First-principles data

Crystal	Symmetry	Case	Theory	Remark	Result	experiment
Au3Ag2	C2/m	-	r2SCAN+rVV10	-	calculated E<sub>gap</sub> 0.00 eV	-
ZrW2O8	P-3m1	-	r2SCAN+D3(BJ)	-	cell volume per atom 16.0 Å³ per atom	ZrW2O8 (P213): volume 17.44 Å³/atom (diffraction)
triclinic In<sub>2</sub>Ga<sub>2</sub>Al<sub>2</sub>Sb<sub>5</sub>As	P1	-	HSE06	-	mean nearest-neighbour (NN) distance of antimony for a coordination number of 4 2.717 angstrom	-
trigonal Fe<sub>2</sub>Al<sub>3</sub> intermetallic	P-3m1	-	GGA-PBEsol	not the ground state	total magnetic moment per atom 0.67 μ_B/atom	-
cubic potassium calcium iridium hydride KCaIrH<sub>6</sub>	F-43m	-	MACE-MPA-0 (machine-learned potential)	-	wavenumber of the lowest-lying optical phonon at the Brillouin zone centre (negative if imaginary) 135.6 cm⁻¹	-
BaCaZn2Al2	P-3m1	-	HSE06	-	wavenumber of the lowest-lying optical phonon at the Brillouin zone centre (negative if imaginary) 63.43 cm⁻¹	-
hexagonal ZnGa<sub>3</sub> intermetallic	P-6m2	on the lattice of ZnAl3	LDA	-	N(E) within ~0.2 eV of E<sub>F</sub> 0.331 states/eV per atom; ⟨v<sub>F</sub>⟩ 12.49 10⁵ m/s	-
tetragonal IrCuZnGa intermetallic	I-4m2	-	HSE06	-	N(E) within ~0.2 eV of E<sub>F</sub> 0.238 states/eV per atom; ⟨v<sub>F</sub>⟩ 9.076 10⁵ m/s	-
orthorhombic ZrSi<sub>2</sub>C<sub>3</sub>	Imm2	on the lattice of TiSi2C3	r²SCAN	-	average distance from each atom to its closest neighbor 1.883 angstrom; mean Zr-site bond distance (CN = 4) 2.143 angstrom	-
Cd2Hg2S3Te	Pc	-	Stillinger-Weber (force field)	-	cell volume per atom 27.0 Å³ per atom	-
orthorhombic Ru<sub>3</sub>Al<sub>5</sub> intermetallic	Pmm2	-	GGA-PBEsol	-	cell volume per atom 14.1 Å³ per atom	-
triclinic ordered Sn<sub>0.2</sub>Ge<sub>0.7</sub>Si<sub>0.1</sub>	P1	-	MACE-MPA-0 (machine-learned potential)	-	formation energy 0.04 eV per atom	-